- NbCrCSi (P4/mmm, tetragonal): MACE-MPA-0 (machine-learned potential) ΔH_f 0.15 eV atom⁻¹
- HgZn2PAs (P4mm, tetragonal): PET-OMat-S (machine-learned potential) volume 22.4 Å3/atom
- BaSrSnTiO6 (Pmmm, orthorhombic), +1.5% uniaxial strain along [001], other dimensions held: GGA-PBEsol theoretical E_g^dir 2.896 eV
- TiSiN2O (Cc), at 8 GPa: r²SCAN (remark: doubtful) effective mass of electrons 2.40 m_0
- ordered ZrGe0.5Si0.5O4 (I-4, tetragonal), +1.5% biaxial strain in the (110) plane: HSE06@PBE theoretical E_g^dir 6.108 eV
- MnCo2Ni3 (C2/m, monoclinic): MACE-MPA-0 (machine-learned potential) minimum optical phonon frequency ω_min at the Γ point (imaginary modes negative) 156.3 cm⁻¹
- RuNiGe2 (P4/mmm, tetragonal): WC volume 13.3 Å3/atom
- GeSi2 (Cm), +1.5% biaxial strain in the (001) plane: GGA-PBEsol maximum first-shell Ge–neighbour separation r_max 2.461 Å, relative change in the (001) interplanar spacing -1.087 %
- K2Ta2P3Cl3 (Amm2, orthorhombic): MACE-MPA-0 (machine-learned potential) ΔH_f -0.62 eV atom⁻¹
- RuNiGe4 (R-3m, rhombohedral), +2% biaxial strain in the (10-10) plane: r²SCAN N(E) within ~0.2 eV of E_F 0.458 states/eV per atom, strain energy 5.372 meV atom⁻¹, mean in-plane stress (negative in compression) 2.704 GPa
- Pt2Si3 (P6_3/mmc, hexagonal): RPBE volume 16.4 Å3/atom
- PbSi5Ge6 (P3m1), -2% uniaxial strain along [0001]: SevenNet-l3i5 (machine-learned potential) strain energy 2.303 meV atom⁻¹, uniaxial stress σ (positive in tension) -1.565 GPa
- rock-salt PbSe: LDA polycrystalline P-wave velocity 3.370 km/s, aggregate shear-wave velocity V_S 1.897 km/s, Debye temperature (elastic) 209.3 K [experiment: longitudinal speed of sound = 3220 m/s (NaCl type), transverse speed of sound = 1760 m/s, or 1.76 km/s (NaCl type), Debye temperature = 156 K (0 K)]
- BN, sheet, -2.4% uniaxial strain along a shortest lattice vector: LDA minimum optical phonon frequency ω_min at the Γ point (imaginary modes negative) 813.6 cm⁻¹
- Tl2Al (I4/mmm, tetragonal): LDA N(E) within ~0.2 eV of E_F 0.364 states/eV per atom
- ordered Co2Si0.75Ge0.25 (Pm, monoclinic), spins ferromagnetic: LDA (remark: doubtful: it includes the strain energy of another functional's geometry) ΔH_f -0.43 eV atom⁻¹
- CuAuSn8 (C222, orthorhombic): PET-OMat-S (machine-learned potential) (remark: without LO-TO splitting) highest optical phonon frequency at Γ 151 cm⁻¹
- CuAl3 (C2/m), +1.2% uniaxial strain along [100]: GGA-PBE N(E) within ~0.2 eV of E_F 0.353 states/eV per atom
- ordered GaTe0.5Se0.5 (P-6m2, hexagonal), +2.4% biaxial strain in the (0001) plane: PET-OMat-S+D3(BJ) (machine-learned potential) (remark: without LO-TO splitting) highest optical phonon frequency at Γ 281 cm⁻¹
- SnO2 (P6_222, hexagonal): GGA-PBE ρ 3.604 g/cm3, ⟨d_NN⟩ 1.948 Å, lattice parameter a 6.022 Å, c-axis lattice parameter 6.633 Å, average distance from the Sn site to its 4 nearest neighbors 1.948 Å [experiment: SnO2 (cassiterite, P42/mnm): density = 7 g/cm³ (synthetic)]
- Pd3Nb2S8 (Pbam, orthorhombic), -1.5% biaxial strain in the (001) plane: GGA-PBE strain energy 1.388 meV atom⁻¹, mean in-plane stress (negative in compression) -0.726 GPa
- AuIn3 (C2/m, monoclinic), -2.25% biaxial strain in the (001) plane: PW91 (remark: doubtful) Fermi-surface average of v_F 9.779 10⁵ m/s, strain energy 3.289 meV atom⁻¹
- ordered TiS0.75Se0.25Te (P3m1, trigonal): rev-vdW-DF2 ρ 5.119 g/cm3, ⟨d_NN⟩ 2.556 Å, lattice parameter a 3.578 Å, c-axis lattice parameter 25.66 Å, average distance from the Ti site to its 6 nearest neighbors 2.616 Å
- cubic CdSe (F-43m, cubic), on the lattice of CdS: GGA-PBE (remark: doubtful) mean high-frequency relative permittivity 7.747 [experiment: unstrained CdSe (phase not stated): electronic permittivity = 6.2 (optical frequency)]
- ordered Ga0.5Al0.5P (R3m, rhombohedral): PW91 volume 21.0 Å3/atom
- rock-salt ZrN (Fm-3m, cubic): GGA-PBE volume 12.2 Å3/atom [experiment: volume = 11.99 Å³/atom (diffraction)]
- MgCuO2 (P3m1, trigonal): GGA-PBEsol (remark: doubtful) c-axis lattice parameter 10.16 Å
- Al3Ta3N8 (Pm, monoclinic), +1.5% biaxial strain in the (001) plane: GGA-PBEsol lattice parameter a 8.012 Å, lattice parameter b 3.353 Å, c-axis lattice parameter 7.891 Å, ρ 6.476 g/cm3, ⟨d_NN⟩ 1.904 Å, shortest N nearest-neighbour distance 1.847 Å
- ScBiFe2O6 (R3), spins ferromagnetic: WC (remark: doubtful: it includes the strain energy of another functional's geometry) ΔH_f -1.78 eV atom⁻¹
- Fe4Co3Pt (Cmmm): GGA-PBEsol volume 11.7 Å3/atom
- ordered Sc0.5In0.25Al0.25N (C2/m, monoclinic), +1.6% uniaxial strain along [100]: PET-OMat-S (machine-learned potential) volume 11.3 Å3/atom
- quartz (SiO2) (P3_221, trigonal), +3% uniaxial strain along [0001]: PBE0@PBE theoretical E_g^dir 8.447 eV [experiment: unstrained SiO2 (P42/mnm): optical gap = 8.75 eV (single crystal, 290 K, optical absorption threshold)]